Task: estimate the r²SCANh result for calomel (ClHg) (remark: without LO-TO splitting).
Answer: top optical phonon 275 cm-1
In experiments on it, the highest zone-centre phonon is 270 cm⁻¹ (A1g symmetric Hg-Cl stretch, Raman).

Q: What does HSEsol give for Na2W2O7 (Cmce) (remark: of the electrons alone, at long wavelengths)?
A: The refractive index is 1.73 and the birefringence is 0.166.

Q: What does HSE06+D3 give for CeRh3 (Pm-3m)?
A: The volume is 15.4 Å³/atom.
In the lab, it shows a volume of 16.28 Å³/atom (diffraction).

Task: estimate the HSEsol result for monoclinic TlGaSe2 (C2/c).
Answer: energy of formation -0.65 eV/atom

Task: estimate the vdW-DF-cx result for rock-salt PYb.
Answer: lattice constant a 5.543 Å
When it is measured, a = 5.555 Å (NaCl type).

Q: What does BEEF-vdW give for perovskite O$_{3}$TiY?
A: The isotropic shear modulus is 75.4 GPa, the isotropic Young's modulus is 198 GPa, the isotropic Poisson's ratio is 0.311, the elastic constant C11 is 293 GPa, the elastic constant C12 is 138 GPa and the elastic constant C13 is 144 GPa.

Q: What does BEEF-vdW give for Bi$_{2}$Ga$_{4}$O$_{9}$ (Pbam)?
A: The isotropic shear modulus is 49.3 GPa, the isotropic Young's modulus is 123 GPa, the isotropic Poisson's ratio is 0.250, the elastic constant C11 is 119 GPa, the elastic constant C12 is 58.9 GPa and the elastic constant C13 is 44.6 GPa.

Task: estimate the revPBE+D3 result for A15 Mo$_{3}$Si (Pm-3n).
Answer: energy of formation -0.43 eV/atom
Experiment gives it a formation enthalpy of -125.2 kJ/mol (298 K, combustion calorimetry).